Formula	Space group	observed	Theory	Remark	Result
tetragonal Sc2Co	No. 140	a = 6.377, c = 5.618 Å (diffraction)	LAK	-	a 6.502 Å; unit-cell edge length c 5.706 Å
monoclinic SnNb2O6 (tin niobate)	No. 15	SnNb2O6 (C2/c): a = 17.12 Å (film, 20 nm, X-ray diffraction, on the paper's own axes)	optB88-vdW	-	a 17.243 Å; cell parameter along the b axis 4.913 Å; unit-cell edge length c 5.614 Å; lattice parameter β 91.29 degrees
cuprostibite (dicopper antimonide)	-	a = 4.001, c = 6.104 Å (diffraction)	r²SCAN-L	-	a 4.020 Å; unit-cell edge length c 6.116 Å
hexagonal La3CuGeSe7	No. 173	a = 10.62 Å (hexagonal)	HSEsol	-	a 10.660 Å; unit-cell edge length c 6.084 Å
monoclinic KInSe2	No. 15	-	revPBE+D3	it relaxed far from the starting structure	a 11.395 Å; cell parameter along the b axis 11.414 Å; unit-cell edge length c 15.078 Å; lattice parameter β 95.00 degrees
orthorhombic KFeO2 (potassium ferrite)	No. 61	a = 5.6, b = 11.26, c = 15.941 Å (320 K, neutron powder diffraction, on the paper's own axes)	optB88-vdW	-	a 5.543 Å; cell parameter along the b axis 11.140 Å; unit-cell edge length c 15.912 Å
B2 TiOs	-	a = 3.077 Å (B2)	AM05	-	a 3.057 Å
B2 ScCu	Pm-3m	a = 3.256 Å (CsCl type, 298 K)	DFT-LDA	-	a 3.166 Å
MnP-type palladium monogermanide	No. 62	a = 5.782, b = 3.481, c = 6.259 Å (diffraction, on the paper's own axes)	revPBE	-	a 5.896 Å; cell parameter along the b axis 3.583 Å; unit-cell edge length c 6.392 Å
C11b tungsten disilicide	-	a = 3.213, c = 7.887 Å (C11b)	RPBE	-	a 3.243 Å; unit-cell edge length c 7.897 Å
cubic PdIn	No. 221	a = 3.249 Å (B2)	r²SCAN+rVV10	-	a 3.252 Å
tetragonal Na2MnGe2Se6	No. 140	a = 7.772, c = 19.077 Å (153 K, diffraction)	r²SCAN0	-	a 7.974 Å; unit-cell edge length c 19.104 Å